DFT results

La₂CrMoO₈ (space group C2, monoclinic), +1% uniaxial deformation along [001] by SevenNet-0 (machine-learned potential) → elastic strain energy 0.278 meV atom⁻¹, applied uniaxial stress (σ > 0 for tension) 0.594 GPa
As₂OSeS (space group P1, triclinic), -2.4% (010) biaxial strain, out-of-plane dimension fixed by rVV10 (remark: without LO-TO splitting) → highest phonon wavenumber at q = 0 (without LO–TO splitting) 659 cm⁻¹
KAgSe (space group P4/nmm, tetragonal) by r2SCAN+rVV10 → atomic volume 25 Å³ per atom; vs experimental value: volume = 25.84 Å³/atom (diffraction)
LaSb₂O₄Cl (space group P4/mmm, tetragonal) by r²SCAN → enthalpy of formation -2.2 eV per atom
ZrSiC₂ (space group Pmn2₁, orthorhombic), at the lattice parameters of TiSiC₂ by r²SCAN → average distance from each atom to its closest neighbor 1.889 Å, average distance from the Zr site to its 4 nearest neighbors 2.122 Å
Rb₂Li₂TeSe (space group Imma, orthorhombic), +1% uniaxial deformation along [001] by mBEEF → elastic strain energy 0.173 meV atom⁻¹, applied uniaxial stress (σ > 0 for tension) 0.234 GPa
CoPtAl₂ (space group P2₁, monoclinic) by PBEsol → ΔH_mix relative to PtAl (P213) and CoAl (P213) 25.14 meV atom⁻¹, Poisson's ratio (Voigt–Reuss–Hill average) 0.316, polycrystalline P-wave velocity 5.387 km/s, polycrystalline transverse sound velocity 2.796 km/s, Θ_D (elastic) 394.0 K
Ba₂AuSb (space group P4/mmm, tetragonal) by LDA → density of electronic states g(E) within roughly 0.2 eV on either side of the Fermi level 0.339 states/eV per atom, avg. Fermi velocity v_F 5.081 10⁵ m/s
Fe₂Co₃Sn (space group P-3m1, trigonal) by PBEsol → lowest zone-centre optic mode frequency (negative when imaginary) 131.2 cm⁻¹
AgHg₂InS₄ (space group I-42m, tetragonal) by PBEsol → atomic volume 25 Å³ per atom
LaInSiGe (space group P3m1, trigonal) by r²SCAN → computed bandgap energy 0.0 eV
beta-PbO (space group Pbcm, orthorhombic), +1% (100) biaxial strain, out-of-plane dimension fixed by rVV10 → elastic strain energy 1.232 meV atom⁻¹, mean in-plane normal stress in the tension-positive convention 0.957 GPa
Sc₄S₄TeSe (space group C2/m, monoclinic) by HSE06 (remark: without LO-TO splitting) → highest phonon wavenumber at q = 0 (without LO–TO splitting) 340 cm⁻¹
RhCo3Al4 (space group P4/mmm) by SCAN (remark: doubtful: it includes the strain energy of another functional's geometry) → enthalpy of formation -0.8 eV per atom
Ag₂GaBTe₄ (space group I-4, tetragonal) by PBEsol (remark: doubtful) → static k value 14
CaCdZn₂S₄ (space group Amm2, orthorhombic), -0.75% uniaxial deformation along [100] by r²SCAN → computed bandgap energy 2.2 eV